Computed values

orthorhombic Ga2InN6ScY2 [Amm2, #38]; PET-OMat-S (machine-learned potential); average volume per atom: 15 A^3/atom
orthorhombic BiMg2N4Sb [Pmn21, #31]; r²SCAN; average volume per atom: 15 A^3/atom
Mg3HgTeSe3 [R3m]; mBEEF; average volume per atom: 29 A^3/atom
Zr4Pt4SnGeSi2 [Pm]; HSE; average volume per atom: 20 A^3/atom
Sc3Au2Al2Zn2 [Cm]; GGA-PBEsol; average volume per atom: 18 A^3/atom
In2Al2AsSb3 [P1]; GGA-PBEsol; average volume per atom: 30 A^3/atom
Sr8ZnAg [Cmmm]; HSE; average volume per atom: 46 A^3/atom
cubic AuZn2Zr [Fm-3m, #225]; PET-OMAD-S (machine-learned potential); average volume per atom: 16 A^3/atom
rhombohedral BaNb2O8Pb2 [R3m, #160]; r²SCAN; average volume per atom: 17 A^3/atom
hexagonal As2BaCa [P-6m2, #187]; HSE12; average volume per atom: 31 A^3/atom
tetragonal GaMoO4 [I41md, #109]; PET-OMat-S (machine-learned potential); average volume per atom: 11 A^3/atom
ZrTa7C4 [P3m1]; PET-MAD-S 1.6 (machine-learned potential); average volume per atom: 14 A^3/atom
Cd4SeTe2S [Pm]; r²SCAN; average volume per atom: 31 A^3/atom
CaLa3In8 [R3m]; GGA-PBEsol; average volume per atom: 26 A^3/atom
monoclinic AlAsGa4Sb4 [Cm, #8]; HSE; average volume per atom: 28 A^3/atom
Al2BNAsP [Cm]; GGA-PBEsol; average volume per atom: 15 A^3/atom
trigonal Br6IrNaRb2 [P-3m1, #164]; PET-OMAD-S (machine-learned potential); average volume per atom: 33 A^3/atom
CaPd2Sn [P63/mmc]; SevenNet-0 (machine-learned potential); average volume per atom: 21 A^3/atom
monoclinic In2NbO8Ta [P2, #3]; HSE; average volume per atom: 12 A^3/atom
tetragonal Al2STe [P4/mmm, #123]; r2SCAN-L; average volume per atom: 21 A^3/atom
rhombohedral I6KLaNa2 [R3, #146]; BLYP+D3(BJ); average volume per atom: 40 A^3/atom
orthorhombic AlCoMoTi3 [Amm2, #38]; r²SCAN; average volume per atom: 15 A^3/atom
orthorhombic Br3CsCuFr3 [Amm2, #38]; PET-MAD-S 1.6 (machine-learned potential); average volume per atom: 49 A^3/atom
cubic Ag2MoO4 [Fd-3m, #227]; GGA-PBEsol; average volume per atom: 14 A^3/atom; vs experiment: volume 14.45 Å³/atom (298 K, diffraction)
CrCo [Pmma]; MEAM (force field); average volume per atom: 11 A^3/atom
tetragonal CaCl2CsH [P4/mmm, #123]; HSE; average volume per atom: 28 A^3/atom
cubic PbPd2Sc [Fm-3m, #225]; MACE-MPA-0 (machine-learned potential); average volume per atom: 19 A^3/atom
triclinic RuSc5 [P-1, #2]; BEEF-vdW; average volume per atom: 22 A^3/atom
SrAs2O6 [P63/mcm]; r²SCAN; average volume per atom: 12 A^3/atom
orthorhombic CuV9 [Cmmm, #65]; r²SCAN; average volume per atom: 13 A^3/atom
trigonal AlInPSb [P3m1, #156]; r²SCAN; average volume per atom: 28 A^3/atom
Li2AlGaTe4 [I-4]; GGA-PBEsol; average volume per atom: 29 A^3/atom